DFT results

* fluorite TiO2 in Fm-3m: GFN1-xTB (tight binding) computed Eg 0.4 eV; vs measured: TiO2 (phase not stated): band gap = 3.2 eV (bulk)
* LaAlP2O6 in R-3m, at 5 GPa: hybrid DFT (HSE06) CBM effective mass 0.59 m_0
* monoclinic HgK2Se2 in C2/m: DFT (PBEsol) transverse sound velocity vt of the polycrystalline aggregate 0.998 km s⁻¹, Debye temperature from elastic wave velocities 100.2 K
* MnPt6In in P4/mmm: PBEsol+SOC total magnetic moment per atom 0.5 μB/atom
* tetragonal Al5FeHf in P4/mmm, at a pressure of 5 GPa: DFT (r2SCAN) volume 15 Å³ per atom
* rhombohedral BiMg2O6Y in R3: hybrid DFT (HSE06) volume 12 Å³ per atom
* triclinic C20H16Br4FeS8Se8 in P-1, uniaxially strained by -0.5% along [010]: rVV10 D(E) averaged from about 0.4 eV below to about 0.4 eV above EF 0.124 states/eV per atom, spin polarisation of the electronic states near the Fermi level -42.18 %, highest spin moment of any atom 3.595 μB
* rock-salt LuBi in Fm-3m, -1.5% uniaxial strain along [001], other dimensions held: rev-vdW-DF2 (remark: doubtful: the pseudopotential, basis or grid may have caused an error; without LO-TO splitting) ω_max(Γ) 132 cm-1
* monoclinic C2H10N2OS3W in P2_1/c: rVV10 volume 12 Å³ per atom; vs measured: volume = 11.75 Å³/atom (293 K, diffraction)
* tetragonal Au4Cd3La in P4/mmm: hybrid DFT (HSE06) formation energy per atom -0.3 eV atom⁻¹
* tetragonal Cu3FeNi3 in I4mm: EAM (force field) second-order elastic constant C44 95.78 GPa, VRH Poisson's ratio 0.307, vL (polycrystal) 5.091 km s⁻¹, transverse sound velocity vt of the polycrystalline aggregate 2.686 km s⁻¹, Debye temperature from elastic wave velocities 396.8 K
* monoclinic Ge2MnNiSr in C2: DFT (r2SCAN) total magnetic moment per atom 0.6 μB/atom
* rhombohedral CoCu in R-3m, at a pressure of 2 GPa: MEAM (force field) enthalpy difference with respect to the P3m1 structure 55.36 meV per atom
* tetragonal Nb3Pb2 in P4/mbm: DFT (r2SCAN) volume 21 Å³ per atom
* tetragonal BBiOV in P4/nmm: hybrid DFT (HSE06) computed Eg 0.0 eV
* C15 Co2Ti: PBEsol+SOC D(E) averaged from about 0.2 eV below to about 0.2 eV above EF 1.400 states/eV per atom